DFT results

With TASK, we obtain for orthorhombic TaHf3N4 (space group Pmm2) (+0.75% uniaxial strain along [100]) a near-Fermi-level density of states (DOS, window half-width ≈ 0.2 eV) of 0.290 states/eV per atom.
Calculations on orthorhombic PtRu2Sc3 (space group Cmmm) with r2SCAN+rVV10 yield a formation energy from the elements of -0.91 eV atom⁻¹.
Calculations on tetragonal Cd4ScZr3 (space group I4mm) with MACE-MPA-0 (machine-learned potential) yield a formation energy from the elements of -0.14 eV atom⁻¹.
With DFT (LDA), we obtain for SnGe2C (space group R3m) a near-Fermi-level density of states (DOS, window half-width ≈ 0.2 eV) of 0.068 states/eV per atom.
With DFT (LDA), we obtain for Pt4GeSi (space group P4/mmm) a formation energy from the elements of -0.57 eV atom⁻¹.
With BEEF-vdW, we obtain for monoclinic ordered In0.25Al0.75 (space group C2/m) a volume of 19.3 A^3/atom.
With BEEF-vdW, we obtain for tetragonal ordered CdSn0.5Si0.5As2 (space group I-42m) (+1.2% uniaxial strain along [100]) a volume of 27.7 A^3/atom.
With DFT (LDA), we obtain for FrRbLuInI6 (space group F-43m) a CBM effective mass of 0.32 mₑ.
Calculations on tetragonal CoCu2Ba2O2S2 (space group I4/mmm) (at 12 GPa) with DFT-r2SCAN yield a magnetic moment of 0.25 μ_B/atom.
Calculations on Zr4V3CrGe4 (space group C2/m) (at 15 GPa) with WC yield a near-Fermi-level density of states (DOS, window half-width ≈ 0.4 eV) of 0.491 states/eV per atom.
Calculations on K2Al2Po3Te (space group Fmm2) with MS1 yield a direction-averaged hole mass m_h (harmonic mean) of 0.557 mₑ.
Calculations on monoclinic ordered Cs0.25Rb0.25Li0.5Br0.25Cl0.75 (space group Cm) with DFT-PBEsol (remark: without LO-TO splitting) yield a top zone-centre optical mode of 360 1/cm.
Calculations on monoclinic Al3Hf6C2N (space group C2/m) with HISS yield a calculated E_g of 0.00 eV.
With DFT-PBEsol, we obtain for triclinic ordered Ca3Al0.5Ga1.5As4 (space group P1) a formation energy from the elements of -0.88 eV atom⁻¹.
Calculations on tetragonal GaP (space group P4_2/mnm) with DFT-PBEsol yield a volume of 21.2 A^3/atom. When GaP (F-43m) is measured, the volume is 20.24 Å³/atom (diffraction).
Calculations on tetragonal AlPt2Mo (space group P4/mmm) with SCAN+rVV10 yield a volume of 14.2 A^3/atom.
Calculations on hexagonal ZnCdMgO3 (space group P6_3mc) with DFT-PBEsol yield a formation energy from the elements of -1.67 eV atom⁻¹.
Calculations on Zr2NbAu (space group P4/mmm) with DFT (LDA) yield a lowest zone-centre optic mode frequency (negative when imaginary) of 108.5 1/cm.
Calculations on AgSrCO3F (space group P-6m2) with SevenNet-l3i5 (machine-learned potential) yield a lowest zone-centre optic mode frequency (negative when imaginary) of -105.4 1/cm.
Calculations on monoclinic BiScKCsTe4 (space group P2/m) with r2SCAN+D3(BJ) yield a calculated minimum direct band gap of 1.772 eV.
Calculations on monoclinic Nb2NiO6 (space group C2/m) with LC-ωPBE yield a magnetic moment of 0.22 μ_B/atom.
With r2SCAN+rVV10, we obtain for tetragonal Co2RhTi (space group P4/mmm) a volume of 12.0 A^3/atom.
Calculations on In3AlAs2Bi2 (space group P3m1) with DFT-PBEsol yield a formation energy from the elements of -0.03 eV atom⁻¹.
Calculations on hexagonal Ag3Cu (space group P-6m2) with DFT (LDA) (remark: doubtful) yield a mean carrier speed at the Fermi energy of 12.11 10⁵ m/s.